Calculations on Mg2O(SO4) in C2/m with AFQMC on cohesion (with the RPA's size correction) yield an AFQMC cohesive energy of 4.80 eV per atom and a fraction of the cohesive energy due to electron correlation of 38 %. With r2SCAN+rVV10, we obtain for Ge3Te4 in R-3m, #166 a volume per atom of 27.2 Å3/atom. With DFT (r2SCAN), we obtain for BaAg2SiS4 in I222, #23 a magnetic moment of 0.00 μB per atom. With r2SCAN+rVV10, we obtain for Cs2TlAgF6 in Fm-3m a ρ of 6.12 g/cm³, an E_hull (compound itself excluded from the hull) of -22 meV per atom and a cohesion energy of 3.60 eV per atom. With DFT (r2SCAN), we obtain for Ca2Sn3O8 in C2/m a shear modulus of elasticity of 51 GPa and a Young's modulus of 135 GPa. Calculations on PrMn2Si2B in P4/mmm, #123 with DFT (r2SCAN) yield a volume per atom of 15.3 Å3/atom. With r2SCAN+rVV10, we obtain for LiInSi2O6 in C2/c a shear modulus of elasticity of 63 GPa and a Young's modulus of 159 GPa. Calculations on CuAlGeS4 in I-4 with r2SCAN+rVV10 yield a shear modulus of elasticity of 35 GPa and a Young's modulus of 86 GPa. Calculations on Ag2Ga2Te3S in C2 with HSE06+D3 yield a magnetic moment of 0.00 μB per atom. With DD-r2SCANH with spin-orbit coupling, we obtain for Bi2Cu4O5 in Pnna, #52 a DD-r2SCANH minimum direct gap minus fundamental gap of 0.02 eV. As measured, Hf2Rh (Fd-3m) has a formation enthalpy of -201 kJ/mol, or -0.693 eV per atom (give or take 0.016). With DFT (r2SCAN), we obtain for Ti2Ni-type Hf2Rh an E_form of -0.64 eV per atom. Calculations on MgV2O5 in Cmcm, #63 with r2SCAN+DMFT on the frontier bands at 600 K, paramagnetic yield a paramagnetic band gap from DMFT on the frontier bands of 3.37 eV and a persistent on-site moment m_loc with the frontier bands treated in DMFT of 1 Bohr magnetons.